Simulation summary

Experimentally, Mn2V2O7 (alpha, triclinic, P-1) has an ordered moment of 5.19 μB (single crystal, for Mn, 4 K, single-crystal neutron diffraction refinement).
Q: What does r²SCAN give for monoclinic Mn2V2O7 (manganese(II) pyrovanadate) (space group C2/m)?
A: The VRH shear modulus G is 40.82 GPa, the Hill-averaged Young's modulus is 109.5 GPa, the max. atomic spin moment m_s is 4.358 μB, the Voigt-Reuss-Hill Poisson ratio ν_VRH is 0.342, the speed of sound (longitudinal, polycrystalline) is 6.576 km s⁻¹ and the S-wave velocity of the polycrystalline material is 3.223 km s⁻¹.

Task: estimate the MACE-MPA-0 (machine-learned potential) result for monoclinic Al2InB3N6 (space group Cm).
Answer: VRH shear modulus G 67.44 GPa, Hill-averaged Young's modulus 177.5 GPa, maximum zone-centre vibrational frequency of the computational cell 1024 cm⁻¹ and energy of mixing ΔE_mix (reference states: AlBN2 and InBN2, both in space group Cm) 2.296 meV atom⁻¹

Q: What does GGA-PBEsol give for In4SbP3 (space group P-43m) (remark: doubtful)?
A: The VRH shear modulus G is 19.57 GPa, the Hill-averaged Young's modulus is 52.81 GPa, the maximum zone-centre vibrational frequency of the computational cell is 294.9 cm⁻¹, the Voigt-Reuss-Hill Poisson ratio ν_VRH is 0.349, the calculated Vickers hardness (empirical relation) is 2.955 GPa and the speed of sound (longitudinal, polycrystalline) is 4.082 km s⁻¹.

Q: What does GGA-PBEsol give for orthorhombic ordered MgZnSn0.5Si0.5O4 (space group Imm2)?
A: The VRH shear modulus G is 61.97 GPa, the Hill-averaged Young's modulus is 165.3 GPa, the maximum zone-centre vibrational frequency of the computational cell is 763.0 cm⁻¹, the energy of mixing ΔE_mix (reference states: Mg4SnSiO8 and Zn4SnSiO8, both in space group F-43m) is -4.840 meV atom⁻¹, the Voigt-Reuss-Hill Poisson ratio ν_VRH is 0.334 and the speed of sound (longitudinal, polycrystalline) is 6.968 km s⁻¹.

Task: estimate the PET-OMat-S (machine-learned potential) result for Y2Sc3AlN6 (space group Cm).
Answer: VRH shear modulus G 108.4 GPa, Hill-averaged Young's modulus 267.0 GPa, Voigt-Reuss-Hill Poisson ratio ν_VRH 0.231, speed of sound (longitudinal, polycrystalline) 8.064 km s⁻¹, S-wave velocity of the polycrystalline material 4.767 km s⁻¹ and Debye temperature Θ_D from the average sound velocity 681.3 K

Q: What does PET-OMat-S (machine-learned potential) give for tetragonal ordered Cs0.75Rb0.25Br0.5I0.5 (space group I4mm)?
A: The VRH shear modulus G is 5.01 GPa, the Hill-averaged Young's modulus is 13.05 GPa, the maximum zone-centre vibrational frequency of the computational cell is 72.88 cm⁻¹, the energy of mixing ΔE_mix (reference states: Cs2BrI and Rb2BrI, both in space group P4/mmm) is 3.566 meV atom⁻¹, the Voigt-Reuss-Hill Poisson ratio ν_VRH is 0.303 and the speed of sound (longitudinal, polycrystalline) is 2.076 km s⁻¹.

Task: estimate the PET-OMat-S+D3(BJ) (machine-learned potential) result for trigonal InGaAl4P6 (space group P3m1).
Answer: VRH shear modulus G 43.32 GPa, Hill-averaged Young's modulus 110.5 GPa, single-crystal elastic constant C11 147.2 GPa, single-crystal elastic constant C12 52.93 GPa, single-crystal elastic constant C13 43.63 GPa and single-crystal elastic constant C33 162.6 GPa

Task: estimate the MACE-MPA-0 (machine-learned potential) result for orthorhombic Sr8Pt3Au5As8 (space group Amm2).
Answer: VRH shear modulus G 33.66 GPa, Hill-averaged Young's modulus 85.64 GPa, maximum zone-centre vibrational frequency of the computational cell 192.5 cm⁻¹ and energy of mixing ΔE_mix (reference states: SrPtAs and SrAuAs, both in space group P63/mmc) -1.736 meV atom⁻¹

Task: estimate the PET-OMat-S (machine-learned potential) result for rhombohedral ordered GaP0.2As0.8 (space group R3m).
Answer: VRH shear modulus G 39.83 GPa, Hill-averaged Young's modulus 98.60 GPa, single-crystal elastic constant C11 122.6 GPa, single-crystal elastic constant C12 36.42 GPa, single-crystal elastic constant C13 28.85 GPa and single-crystal elastic constant C33 130.9 GPa

Task: estimate the GGA-PBE result for cubic scandium(III) nitride (remark: doubtful).
Answer: VRH shear modulus G 152.1 GPa, Hill-averaged Young's modulus 361.3 GPa, single-crystal elastic constant C11 376.3 GPa, single-crystal elastic constant C12 101.3 GPa, single-crystal elastic constant C44 162.7 GPa and Voigt-Reuss-Hill Poisson ratio ν_VRH 0.188

Q: What does MACE-MPA-0 (machine-learned potential) give for Zn2HfO4 (space group Fd-3m)?
A: The VRH shear modulus G is 45.55 GPa, the Hill-averaged Young's modulus is 123.3 GPa, the single-crystal elastic constant C11 is 181.1 GPa, the single-crystal elastic constant C12 is 120.5 GPa, the single-crystal elastic constant C44 is 59.90 GPa and the maximum zone-centre vibrational frequency of the computational cell is 703.5 cm⁻¹.

Task: estimate the MACE-MPA-0 (machine-learned potential) result for NiPtPdAu (space group Cm).
Answer: VRH shear modulus G 45.94 GPa, Hill-averaged Young's modulus 126.2 GPa, maximum zone-centre vibrational frequency of the computational cell 203.2 cm⁻¹ and energy of mixing ΔE_mix (reference states: Pt2PdAu and Ni2PdAu, both in space group Pmm2) -22.49 meV atom⁻¹

Q: What does PET-OMat-S+D3(BJ) (machine-learned potential) give for monoclinic Hf2SnS3Se3 (space group Cm)?
A: The VRH shear modulus G is 23.23 GPa, the Hill-averaged Young's modulus is 58.12 GPa and the Voigt-Reuss-Hill Poisson ratio ν_VRH is 0.251.

Q: What does GGA-PBEsol give for cubic V4Fe4BiSb3 (space group P-43m)?
A: The VRH shear modulus G is 54.66 GPa, the Hill-averaged Young's modulus is 148.4 GPa, the maximum zone-centre vibrational frequency of the computational cell is 329.4 cm⁻¹, the energy of mixing ΔE_mix (reference states: VFeSb and VFeBi, both in space group F-43m) is 3.571 meV atom⁻¹, the Voigt-Reuss-Hill Poisson ratio ν_VRH is 0.357 and the speed of sound (longitudinal, polycrystalline) is 5.308 km s⁻¹.

Q: What does MACE-MPA-0+D3(BJ) (machine-learned potential) give for cubic CaSn3S4 (space group Pm-3m)?
A: The VRH shear modulus G is 21.40 GPa, the Hill-averaged Young's modulus is 57.54 GPa, the single-crystal elastic constant C11 is 123.7 GPa, the single-crystal elastic constant C12 is 30.42 GPa, the single-crystal elastic constant C44 is 11.93 GPa and the maximum zone-centre vibrational frequency of the computational cell is 196.8 cm⁻¹.

When GaP (F-43m) is measured, the shear modulus is 56.5 GPa, the Young's modulus is 142.9 GPa (zincblende, isotropic polycrystal average), the C11 is 140.5 GPa (quoted from Yogurtcu et al. 1981), the C12 is 63 GPa (zincblende), the C44 is 70.47 GPa (zincblende, single crystal, 300 K, n-type, 1-8e16 cm-3) and the Poisson's ratio is 0.307 (zincblende).
Q: What does GGA-PBEsol give for cubic gallium monophosphide?
A: The VRH shear modulus G is 53.17 GPa, the Hill-averaged Young's modulus is 131.9 GPa, the single-crystal elastic constant C11 is 134.1 GPa, the single-crystal elastic constant C12 is 59.84 GPa, the single-crystal elastic constant C44 is 67.62 GPa and the Voigt-Reuss-Hill Poisson ratio ν_VRH is 0.240.

Task: estimate the SevenNet-0 (machine-learned potential) result for cubic Y4PS3 (space group Pm-3m).
Answer: VRH shear modulus G 35.40 GPa, Hill-averaged Young's modulus 93.96 GPa, maximum zone-centre vibrational frequency of the computational cell 276.0 cm⁻¹ and energy of mixing ΔE_mix (reference states: YS and YP, both in space group Fm-3m) -59.51 meV atom⁻¹

Task: estimate the GGA-PBEsol result for rhombohedral ordered Na0.5Li0.5Ta0.5Nb0.5O3 (space group R3).
Answer: VRH shear modulus G 38.22 GPa, Hill-averaged Young's modulus 99.55 GPa, single-crystal elastic constant C11 211.6 GPa, single-crystal elastic constant C12 112.7 GPa, single-crystal elastic constant C13 23.75 GPa and single-crystal elastic constant C33 102.4 GPa

Task: estimate the SevenNet-0 (machine-learned potential) result for orthorhombic ordered Ge0.25Sn0.5Si0.25O2 (space group Pmmm).
Answer: VRH shear modulus G 107.1 GPa, Hill-averaged Young's modulus 276.4 GPa, maximum zone-centre vibrational frequency of the computational cell 795.0 cm⁻¹ and energy of mixing ΔE_mix (reference states: GeSi3O8 and GeSn3O8, both in space group Pmmm) 56.29 meV atom⁻¹

Task: estimate the PET-OMAD-S+D3(BJ) (machine-learned potential) result for monoclinic HfSn2S5Se (space group Cm).
Answer: VRH shear modulus G 26.26 GPa, Hill-averaged Young's modulus 65.61 GPa and Voigt-Reuss-Hill Poisson ratio ν_VRH 0.249

Task: estimate the r²SCAN result for tetragonal ordered Cs0.5Rb0.5Br (space group P4/mmm).
Answer: VRH shear modulus G 9.35 GPa, Hill-averaged Young's modulus 23.53 GPa, single-crystal elastic constant C11 33.61 GPa, single-crystal elastic constant C12 7.13 GPa, single-crystal elastic constant C13 7.55 GPa and single-crystal elastic constant C33 34.21 GPa

Q: What does PET-OMAD-S (machine-learned potential) give for Nb8C5N (space group Cmmm)?
A: The VRH shear modulus G is 134.5 GPa, the Hill-averaged Young's modulus is 341.2 GPa, the maximum zone-centre vibrational frequency of the computational cell is 741.0 cm⁻¹, the energy of mixing ΔE_mix (reference states: Nb4N3 and Nb4C3, both in space group I4/mmm) is 1.335 meV atom⁻¹, the Voigt-Reuss-Hill Poisson ratio ν_VRH is 0.269 and the speed of sound (longitudinal, polycrystalline) is 7.321 km s⁻¹.

Task: estimate the GGA-PBE result for Ga7As3PSb3 (space group P1).
Answer: VRH shear modulus G 34.40 GPa, Hill-averaged Young's modulus 84.68 GPa, maximum zone-centre vibrational frequency of the computational cell 321.1 cm⁻¹, energy of mixing ΔE_mix (reference states: Ga7As4Sb3 and Ga7P4Sb3, both in space group R3) 1.348 meV atom⁻¹, Voigt-Reuss-Hill Poisson ratio ν_VRH 0.231 and calculated Vickers hardness (empirical relation) 5.194 GPa

Task: estimate the MACE-MPA-0+D3(BJ) (machine-learned potential) result for cubic ordered BaTe0.25Se0.75 (space group Pm-3m).
Answer: VRH shear modulus G 23.52 GPa, Hill-averaged Young's modulus 59.03 GPa, maximum zone-centre vibrational frequency of the computational cell 130.3 cm⁻¹, energy of mixing ΔE_mix (reference states: BaTe and BaSe, both in space group Fm-3m) 29.67 meV atom⁻¹, Voigt-Reuss-Hill Poisson ratio ν_VRH 0.255 and speed of sound (longitudinal, polycrystalline) 3.767 km s⁻¹

Q: What does PET-OMat-S (machine-learned potential) give for Cr2PAs (space group Pmn21)?
A: The VRH shear modulus G is 97.21 GPa, the Hill-averaged Young's modulus is 223.4 GPa, the Voigt-Reuss-Hill Poisson ratio ν_VRH is 0.149, the speed of sound (longitudinal, polycrystalline) is 6.010 km s⁻¹, the S-wave velocity of the polycrystalline material is 3.859 km s⁻¹ and the Debye temperature Θ_D from the average sound velocity is 531.9 K.

Task: estimate the PET-OMat-S (machine-learned potential) result for monoclinic RuIrW2O10 (space group Cm).
Answer: VRH shear modulus G 86.23 GPa, Hill-averaged Young's modulus 224.2 GPa, maximum zone-centre vibrational frequency of the computational cell 931.3 cm⁻¹, energy of mixing ΔE_mix (reference states: IrWO5 and RuWO5, both in space group Amm2) -8.973 meV atom⁻¹, Voigt-Reuss-Hill Poisson ratio ν_VRH 0.300 and speed of sound (longitudinal, polycrystalline) 6.473 km s⁻¹

Q: What does SevenNet-0 (machine-learned potential) give for SrCa5SnGeO2 (space group Amm2)?
A: The VRH shear modulus G is 30.20 GPa, the Hill-averaged Young's modulus is 76.14 GPa, the maximum zone-centre vibrational frequency of the computational cell is 327.9 cm⁻¹, the energy of mixing ΔE_mix (reference states: Sr6SnGeO2 and Ca6SnGeO2, both in space group P4/mmm) is 3.664 meV atom⁻¹, the Voigt-Reuss-Hill Poisson ratio ν_VRH is 0.261 and the speed of sound (longitudinal, polycrystalline) is 5.014 km s⁻¹.

Task: estimate the r²SCAN result for monoclinic ordered In0.5Al0.25Ga0.25P (space group Cm).
Answer: VRH shear modulus G 43.01 GPa, Hill-averaged Young's modulus 109.0 GPa, energy of mixing ΔE_mix (reference states: InGaP2 and InAlP2, both in space group Cm) 0.821 meV atom⁻¹, Voigt-Reuss-Hill Poisson ratio ν_VRH 0.267, calculated Vickers hardness (empirical relation) 6.494 GPa and speed of sound (longitudinal, polycrystalline) 5.758 km s⁻¹

Q: What does PET-OMAD-S (machine-learned potential) give for HgZnSnSeS3 (space group P1)?
A: The VRH shear modulus G is 17.29 GPa, the Hill-averaged Young's modulus is 43.70 GPa, the maximum zone-centre vibrational frequency of the computational cell is 333.6 cm⁻¹, the energy of mixing ΔE_mix (reference states: HgZnSnS4 and HgZnSnSe4, both in space group I-4) is 1.398 meV atom⁻¹, the Voigt-Reuss-Hill Poisson ratio ν_VRH is 0.264 and the speed of sound (longitudinal, polycrystalline) is 3.153 km s⁻¹.

Q: What does PET-OMat-S (machine-learned potential) give for TaNbAl6 (space group C2/m)?
A: The VRH shear modulus G is 91.82 GPa and the Hill-averaged Young's modulus is 221.8 GPa.

Q: What does MACE-MPA-0 (machine-learned potential) give for rhombohedral ordered OsGe0.25Sn0.75 (space group R3)?
A: The VRH shear modulus G is 75.73 GPa, the Hill-averaged Young's modulus is 198.7 GPa, the single-crystal elastic constant C11 is 288.1 GPa, the single-crystal elastic constant C12 is 138.2 GPa, the single-crystal elastic constant C13 is 106.9 GPa and the single-crystal elastic constant C33 is 301.3 GPa.

Q: What does rev-vdW-DF2 give for WMoS2Se2 (space group P-6m2)?
A: The VRH shear modulus G is 39.63 GPa, the Hill-averaged Young's modulus is 95.70 GPa, the single-crystal elastic constant C11 is 208.9 GPa and the single-crystal elastic constant C12 is 46.18 GPa.